Calculated properties

DFT-PBEsol run on MoIn₄ [Immm, #71] finished: formation energy = 0.5 eV per atom
DFT-PBE run on B2 RbI, at 1 GPa finished: bulk modulus = 16 GPa; vs experiment: RbI (CsCl structure, Pm-3m): bulk modulus = 10.1 GPa (high-pressure phase, equation-of-state fit extrapolated to zero pressure, high-pressure X-ray diffraction)
DFT-PBE run on In₂Al₃AsSb₄ [Imm2, #44] finished: density ρ = 4.651 g/cc, nearest-neighbor distance averaged over all atoms = 2.687 angstrom, a = 4.442 angstrom, cell parameter along the b axis = 4.460 angstrom, unit-cell parameter c = 31.44 angstrom, avg. NN distance at the In site (4 neighbors) = 2.800 angstrom
DFT-PBEsol run on cubic Na₃SbSe₄, +2.4% biaxial strain in the (001) plane finished: average volume per atom = 27 A^3/atom; vs experiment: unstrained Na3SbSe4 (I-43m): volume = 26.38 Å³/atom (diffraction)
PET-MAD-S 1.6 (machine-learned potential) run on In₈SeSTe₆ [Cmm2, #35], +3% uniaxial strain along [001] finished: strain energy = 2.337 meV/atom, uniaxial tensile stress (negative in compression) = 0.750 GPa
DFT-PBE run on RuCoSnAl [P4mm, #99], +2% biaxial strain in the (001) plane finished: strain perpendicular to the (001) plane = -1.373 %
SevenNet-0 (machine-learned potential) run on Ge2Sn [I-4m2] finished: average volume per atom = 28 A^3/atom
DFT-PBE run on Ti₂MoFe [P2/m, #10], -1% uniaxial strain along [001] finished: magnetic moment per atom = 0.1 μB per atom
GW (G₀W₀@PBE) run on ZrGeO₄ [Cmmm, #65], at 4.5 GPa finished: calculated E_g^dir = 2.940 eV
DFT-PBE run on CaHgF₄ [Cmmm, #65] (remark: doubtful) finished: lowest optical phonon frequency at Γ (imaginary shown as negative) = 72.08 1/cm
vdW-DF run on Cd2Zn2Se3Te [Pm] finished: electron band mass = 0.06 m_e
DFT-HSE06 run on Cs₂Ge₂Br₃I₃ [Pmmm, #47] finished: calculated E_gap = 1.1 eV
DFT-PBEsol run on tetragonal KNbO₃, +0.8% uniaxial strain along [100] finished: average volume per atom = 13 A^3/atom; vs experiment: unstrained KNbO3 (P4mm): volume = 12.98 Å³/atom (diffraction)
SCAN run on Fe7Pt [Cmmm] finished: average DOS within approximately ±0.2 eV of the Fermi level = 0.727 states/eV per atom, spin polarisation near the Fermi level = -59.65 %, max. atomic spin moment m_s = 2.917 μ_B
revPBE run on NaLaVO₄ [I4mm, #107], spins ferromagnetic finished: average volume per atom = 13 A^3/atom
GFN1-xTB (tight binding) run on zincblende InP [F4̄3m, #216] finished: bulk modulus = 68 GPa; vs experiment: bulk modulus = 71 GPa (from measured elastic constants)